Benchmark for K3LaTe2O9 (P63/mmc)

Volume. Measurements give 15.92 Å³/atom (153 K, diffraction). Calculations give 16.09 Å³/atom with r²SCAN.